GeSiO4 (Cmmm), -1.5% biaxial strain in the (001) plane by rigid-ion Morse (force field) (remark: without LO-TO splitting) => top optical phonon 1031 cm⁻¹
AgAl3 (P4/mmm), -3% biaxial strain in the (001) plane by PET-OMAD-S (machine-learned potential) (remark: without LO-TO splitting) => top optical phonon 306 cm⁻¹
Sn$_{2}$CdSeTe$_{2}$ (P3m1, trigonal), constrained to the Sn$_{2}$GeSeTe$_{2}$ lattice by PET-OMat-S (machine-learned potential) (remark: without LO-TO splitting) => top optical phonon 141 cm⁻¹
NbGe (Fm-3m, cubic) by PBE (remark: without LO-TO splitting) => top optical phonon 254 cm⁻¹
L12-ordered Fe$_{3}$Pt by PBEsol (remark: without LO-TO splitting) => top optical phonon 287 cm⁻¹
HfTiO4 (P-4m2) by SevenNet-0 (machine-learned potential) (remark: without LO-TO splitting) => top optical phonon 664 cm⁻¹
rock-salt burnt lime by rigid-ion Morse (force field) (remark: without LO-TO splitting) => top optical phonon 391 cm⁻¹ [lab value: highest zone-centre phonon = 295 cm⁻¹ (infrared dielectric response)]
Au$_{2}$SiPSb (Amm2, orthorhombic) by SevenNet-0 (machine-learned potential) (remark: without LO-TO splitting) => top optical phonon 344 cm⁻¹
MgCd2SeTe2 (Cm) by MACE-MPA-0+D3(BJ) (machine-learned potential) (remark: without LO-TO splitting) => top optical phonon 276 cm⁻¹
Zr$_{3}$Ti$_{4}$N$_{7}$ (R3m, rhombohedral) by MACE-MPA-0 (machine-learned potential) (remark: without LO-TO splitting) => top optical phonon 549 cm⁻¹
WC-type niobium(III) nitride by r2SCAN (remark: without LO-TO splitting) => top optical phonon 534 cm⁻¹
spinel CdY$_{2}$S$_{4}$ by PBEsol (remark: without LO-TO splitting) => top optical phonon 333 cm⁻¹